Calculated properties

HSEsol run on ZrPdNiGa [F-43m] finished: calculated band-gap energy = 0.00 eV
HISS run on MnO6PdPt2 [Cmmm] (remark: not the ground state; doubtful) finished: calculated band-gap energy = 2.67 eV
DFT (PBEsol) run on Co2Ni8PdPt [C2/m] (remark: doubtful: it relaxed to a cell whose proportions differ from the given one's by over 8%) finished: calculated band-gap energy = 0.00 eV
WC run on ordered Mg0.5Zn0.5O [P-4m2], +2% [001] uniaxial strain, lateral dimensions fixed finished: calculated band-gap energy = 1.84 eV [measured: Mg0.5Zn0.5O (alloy, P63mc): band gap 4.5 eV (film)]